1. MgLa2ZrO6 in R-3, on the lattice of MgLa2TiO6: B3LYP (remark: without LO-TO splitting) highest zone-center phonon 772 cm-1
2. hexagonal cadmium telluride: r2SCAN volume 35.3 Å³/atom [experimental value: CdTe (F-43m): volume 34.01 Å³/atom (diffraction)]
3. BeCd2Se3 in Cc, No. 9: r2SCAN electron effective mass 0.15 m_e
4. TlCu2InCl6 in R-3, No. 148: PBEsol bulk modulus 22 GPa
5. indium tantalate in C2/m, No. 12, +1.5% [010] uniaxial strain: r2SCAN+D3(BJ) lowest optical phonon at the zone centre (negative if imaginary) 60.11 cm⁻¹, mean electronic relative permittivity 3.917, long-wavelength refractive index (mean over directions) 1.979
6. CaMgIn in P4/nmm, at 2 GPa: HSE06 volume 26.9 Å³/atom
7. Mo7Ir in I4/mmm, No. 139: r2SCAN lowest optical phonon at the zone centre (negative if imaginary) 71.33 cm⁻¹
8. Hf3B4 in Immm, No. 71: PBEsol formation energy -0.91 eV/atom
9. Ti3Rh in Pm-3m, No. 221: r2SCAN formation energy -0.29 eV/atom
10. CsCaCO3F in P-6m2, No. 187: r2SCAN electron effective mass 0.53 m_e
11. Ga4Bi2AsSb in P3m1, No. 156: HSE12 calculated band gap 0.00 eV
12. NbVPt8 in Cmmm, No. 65, in the NbVAu8 lattice: PBEsol density of states within about 0.2 eV of the Fermi level 1.228 states/eV per atom
13. MnMoAl in P4/nmm, No. 129: r2SCAN lowest optical phonon at the zone centre (negative if imaginary) 131.5 cm⁻¹
14. Rb3KCu4O4 in Imm2, No. 44: PBEsol bulk modulus 27 GPa
15. ZnSnF6 in R-3: r2SCAN volume 13.3 Å³/atom [experimental value: volume 13.55 Å³/atom (diffraction)]
16. magnesium gallium selenide in R-3m, No. 166, in the MgAl2Se4 lattice: rVV10 (remark: doubtful: the gap is so narrow that the bands may be crossed or inverted) calculated band gap 0.05 eV [experimental value: unstrained MgGa2Se4 (R-3m): band gap 2.2 eV (290 K, optical absorption)]
17. NiCuTe in F-43m, No. 216, ε_biax = -2% in the (001) plane: r2SCAN+SOC density of states within about 0.2 eV of the Fermi level 0.510 states/eV per atom, mean Fermi velocity 5.851 10⁵ m/s, energy relative to the unstrained cell 3.425 meV/atom, mean in-plane stress, positive in tension -1.464 GPa
18. BaMg5P4 in P-3m1, No. 164, +2.25% [1-100] uniaxial strain: PBEsol calculated band gap 0.74 eV
19. Cs3Au2Cl2Br3 in I4/mmm: r2SCAN density 4.916 g/cm³, mean distance to the nearest neighbour 3.020 Å, lattice constant a 5.091 Å, lattice constant c 28.75 Å, mean distance from Au to its 5 nearest neighbours 2.734 Å
20. CsRb2ReO4 in I-4, No. 82, ε_biax = +2.4% in the (001) plane: DD-r2SCANH calculated band gap 5.02 eV
21. Zr2NS in P63/mmc, on the lattice of Zr2CS: LDA density of states within about 0.2 eV of the Fermi level 0.398 states/eV per atom
22. InAl2P2As in I-4m2, No. 119, ε_biax = -1.5% in the (110) plane: GW (G₀W₀@r2SCAN) calculated band gap 2.07 eV
23. TiNi6P4 in P-6m2, No. 187: SevenNet-l3i5 (machine-learned potential) (remark: without LO-TO splitting) highest zone-center phonon 443 cm-1
24. NaLi3Sr2S4 in Cm, No. 8: PET-OMat-S (machine-learned potential) volume 21.8 Å³/atom